First-principles data

DFT (PBEsol) gives HfZr4CN4 (Imm2) a lattice constant a of 3.230 Å, a lattice constant b of 4.563 Å, a lattice constant c of 16.16 Å, a density of 8.528 g/cm³ and a mean distance to the nearest neighbour of 2.266 Å. DFT (PBEsol) predicts that InGa2PSb2 (Imm2) (+2.4% uniaxial strain along [100]) has a lattice constant a of 4.347 Å, a lattice constant b of 4.279 Å, a lattice constant c of 17.89 Å, a density of 5.278 g/cm³, a mean distance to the nearest neighbour of 2.572 Å and a shortest distance from In to its first shell of neighbours of 2.577 Å. DFT (PBEsol) gives SnGeSi2O8 (Imm2) (under 10 GPa pressure) a lattice constant a of 6.085 Å, a lattice constant b of 6.215 Å, a lattice constant c of 5.724 Å, a density of 5.761 g/cm³, a mean distance to the nearest neighbour of 1.795 Å and a shortest distance from O to its first shell of neighbours of 1.748 Å. DFT (PBE) gives SrNi9As2P3 (P63/mmc) a lattice constant a of 6.661 Å and a lattice constant c of 10.80 Å. DFT (PBE) predicts that Ti5Co4Sb4 (R3m) has a lattice constant a of 4.248 Å and a lattice constant c of 41.84 Å. DFT (PBE) predicts that Sn2GeC (P-4m2) has a lattice constant a of 3.964 Å, a lattice constant c of 5.748 Å, a density of 5.921 g/cm³, a mean distance to the nearest neighbour of 2.385 Å, a shortest distance from Ge to its first shell of neighbours of 2.599 Å and a longest distance from Ge to its first shell of neighbours of 2.599 Å. DFT (PBE) gives CsCl-type MgAu (under biaxial strain of +3% in the (111) plane) a lattice constant a of 3.351 Å, a density of 9.776 g/cm³, a mean distance to the nearest neighbour of 2.812 Å, a shortest distance from Au to its first shell of neighbours of 2.812 Å, a longest distance from Au to its first shell of neighbours of 2.932 Å and a strain normal to the (111) plane of -1.708 %. In experiments on unstrained MgAu (CsCl type (B2), Pm-3m), a = 3.266 Å. DFT (PBEsol) predicts that Sc2In2AlN5 (R3m) (under biaxial strain of +0.8% in the (0001) plane) has a lattice constant a of 3.188 Å, a lattice constant c of 38.53 Å, a density of 6.118 g/cm³, a mean distance to the nearest neighbour of 2.223 Å, a shortest distance from Sc to its first shell of neighbours of 2.225 Å and a longest distance from Sc to its first shell of neighbours of 2.252 Å. DFT (r2SCAN) predicts that MgCd2ZnTe4 (Pm) (under 1.5 GPa pressure) has a lattice constant a of 7.780 Å, a lattice constant b of 4.486 Å, a lattice constant c of 7.794 Å, a density of 5.342 g/cm³, a mean distance to the nearest neighbour of 2.706 Å and a shortest distance from Zn to its first shell of neighbours of 2.643 Å. PBE+D3(BJ) gives HfSSe (P2/m) (under biaxial strain of +1.5% in the (100) plane) a lattice constant a of 5.921 Å, a lattice constant b of 3.712 Å, a lattice constant c of 6.415 Å, a density of 6.821 g/cm³, a mean distance to the nearest neighbour of 2.591 Å and a shortest distance from Se to its first shell of neighbours of 2.671 Å. DFT (PBEsol) gives MnFe3Co4 (Cm) a lattice constant a of 4.848 Å, a lattice constant b of 7.893 Å, a lattice constant c of 4.842 Å, a density of 8.697 g/cm³, a mean distance to the nearest neighbour of 2.403 Å and a β of the conventional cell of 109.2 °. DFT (PBEsol) predicts that CsRbClI (P4mm) has a lattice constant a of 4.990 Å, a lattice constant c of 7.519 Å, a density of 3.376 g/cm³, a mean distance to the nearest neighbour of 3.384 Å, a shortest distance from Rb to its first shell of neighbours of 3.228 Å and a longest distance from Rb to its first shell of neighbours of 3.545 Å. DFT (PBE) gives Mg4MnO5 (R-3m) (-0.8% uniaxial strain along [0001]) a lattice constant a of 3.039 Å, a lattice constant c of 37.02 Å, a density of 3.907 g/cm³, a mean distance to the nearest neighbour of 2.134 Å, a shortest distance from Mg to its first shell of neighbours of 2.117 Å and a longest distance from Mg to its first shell of neighbours of 2.134 Å. PBE+D3(BJ) gives AgH4GaO4 (P2/m) a lattice constant a of 4.524 Å, a lattice constant b of 3.170 Å, a lattice constant c of 6.389 Å, a density of 4.452 g/cm³, a mean distance to the nearest neighbour of 1.220 Å and a β of the conventional cell of 91.12 °. DFT (PBEsol) gives MnFePtNi9 (P4mm) (under biaxial strain of -2.4% in the (110) plane) a lattice constant a of 3.527 Å, a lattice constant c of 10.35 Å, a density of 10.77 g/cm³, a mean distance to the nearest neighbour of 2.430 Å, a shortest distance from Fe to its first shell of neighbours of 2.420 Å and a longest distance from Fe to its first shell of neighbours of 2.547 Å. DFT (r2SCAN) predicts that ZrNbNi2 (Pm) (ε_[010] = -1.2%, uniaxial) has a lattice constant a of 3.215 Å, a lattice constant b of 3.925 Å, a lattice constant c of 5.146 Å, a density of 8.107 g/cm³, a mean distance to the nearest neighbour of 2.556 Å and a shortest distance from Nb to its first shell of neighbours of 2.593 Å. DFT (PBEsol) gives GeSi3O8 (P2/m) (under biaxial strain of +2% in the (001) plane) a lattice constant a of 4.332 Å, a lattice constant b of 2.789 Å, a lattice constant c of 8.362 Å, a density of 4.682 g/cm³, a mean distance to the nearest neighbour of 1.810 Å and a shortest distance from Ge to its first shell of neighbours of 1.860 Å. DFT (PBEsol) predicts that Ti2CoCu (P4/mmm) has a lattice constant a of 4.250 Å, a lattice constant c of 2.940 Å, a density of 6.825 g/cm³, a mean distance to the nearest neighbour of 2.584 Å, a shortest distance from Ti to its first shell of neighbours of 2.584 Å and a longest distance from Ti to its first shell of neighbours of 2.584 Å. PBE+D3(BJ) predicts that WMoSe4 (Pmma) has a lattice constant a of 12.76 Å, a lattice constant b of 3.280 Å, a lattice constant c of 5.683 Å, a density of 8.321 g/cm³, a mean distance to the nearest neighbour of 2.531 Å and a shortest distance from W to its first shell of neighbours of 2.530 Å. DFT (PBEsol) predicts that MgMn6Sn6 (P6/mmm) (spin-polarized, FM) has a lattice constant a of 5.362 Å, a lattice constant c of 8.798 Å, a density of 8.083 g/cm³ and a mean distance to the nearest neighbour of 2.708 Å. In experiments on MgMn6Sn6 (P6/mmm), a = 5.524, c = 9.037 Å (single crystal, XRD). DFT (PBEsol) gives zinc-blende silicon carbide (under biaxial strain of +1% in the (111) plane) a lattice constant a of 4.382 Å, a density of 3.165 g/cm³, a mean distance to the nearest neighbour of 1.888 Å, a shortest distance from C to its first shell of neighbours of 1.888 Å, a longest distance from C to its first shell of neighbours of 1.901 Å and a strain normal to the (111) plane of -0.213 %. Measurements on unstrained SiC (3C polytype (zincblende), F-43m) find a = 4.357 Å (single crystal, X-ray diffraction). Measurements on unstrained SiC (3C, F-43m) find a density of 3.21 g/cm³. DFT (PBEsol) predicts that Na4MgAu (I422) has a lattice constant a of 7.827 Å, a lattice constant c of 5.396 Å, a density of 3.147 g/cm³, a mean distance to the nearest neighbour of 3.052 Å, a shortest distance from Mg to its first shell of neighbours of 2.698 Å and a longest distance from Mg to its first shell of neighbours of 2.698 Å. DFT (r2SCAN) gives TaNb2VO10 (Pm) (under 3 GPa pressure) a lattice constant a of 3.770 Å, a lattice constant b of 3.688 Å, a lattice constant c of 12.71 Å, a density of 5.449 g/cm³, a mean distance to the nearest neighbour of 1.859 Å and a shortest distance from Ta to its first shell of neighbours of 1.895 Å. DFT (r2SCAN) predicts that InCuO (C2/c) has a lattice constant a of 6.908 Å, a lattice constant b of 6.426 Å, a lattice constant c of 10.11 Å, a density of 5.945 g/cm³, a mean distance to the nearest neighbour of 2.003 Å and a β of the conventional cell of 104.7 °. DFT (PBEsol) gives fluorite-type purple plague (under 10 GPa pressure) a lattice constant a of 5.867 Å, a density of 8.252 g/cm³, a mean distance to the nearest neighbour of 2.541 Å, a shortest distance from Au to its first shell of neighbours of 2.541 Å, a longest distance from Au to its first shell of neighbours of 2.541 Å and a change in volume of -7.069 %. When AuAl2 (C1 (fluorite or antifluorite type), Fm-3m) at ambient pressure is measured, a = 5.99 Å. When AuAl2 (fcc, Fm-3m) at ambient pressure is measured, the density is 7.71 g/cm³ (X-ray density from lattice constant). DFT (PBEsol) gives beta-germanium nitride (P63/m) (under biaxial strain of -3.6% in the (0001) plane) a lattice constant a of 7.767 Å, a lattice constant c of 3.147 Å, a density of 5.533 g/cm³, a mean distance to the nearest neighbour of 1.804 Å, a shortest distance from N to its first shell of neighbours of 1.794 Å and a longest distance from N to its first shell of neighbours of 1.825 Å. Experimentally, unstrained Ge3N4 (P63/m) has a = 8.038, c = 3.074 Å (powder). Experimentally, unstrained Ge3N4 (hexagonal) has a density of 5.25 g/cm³ (powder, 298 K). DFT (PBE) gives TiTaNbCo9 (P4mm) (under biaxial strain of +1% in the (001) plane) a lattice constant a of 3.651 Å, a lattice constant c of 10.72 Å, a density of 9.905 g/cm³, a mean distance to the nearest neighbour of 2.543 Å, a shortest distance from Co to its first shell of neighbours of 2.526 Å and a longest distance from Co to its first shell of neighbours of 2.582 Å. PBE+U gives Mn3GeO5 (P-421m) a lattice constant a of 6.837 Å and a lattice constant c of 4.910 Å. DFT (PBEsol) predicts that BaCaZr2O6 (Imm2) has a lattice constant a of 5.852 Å, a lattice constant b of 8.143 Å, a lattice constant c of 5.804 Å, a density of 5.473 g/cm³, a mean distance to the nearest neighbour of 2.169 Å and a shortest distance from Zr to its first shell of neighbours of 2.070 Å. DFT (PBEsol) gives an isolated sheet of SnSSe a lattice constant a of 3.720 Å, a mean distance to the nearest neighbour of 2.623 Å and a height between the outermost atoms of 3.061 Å. DFT (PBEsol) predicts that MnFe2Co2 (Fmmm) (under biaxial strain of +0.75% in the (001) plane) has a lattice constant a of 2.778 Å, a lattice constant b of 4.008 Å, a lattice constant c of 19.69 Å, a density of 8.620 g/cm³, a mean distance to the nearest neighbour of 2.407 Å and a shortest distance from Fe to its first shell of neighbours of 2.406 Å. DFT (r2SCAN) gives Pt3Pd5Si8 (Pm) a lattice constant a of 5.597 Å, a lattice constant b of 3.524 Å, a lattice constant c of 12.10 Å, a density of 9.338 g/cm³, a mean distance to the nearest neighbour of 2.430 Å and a β of the conventional cell of 90.00 °.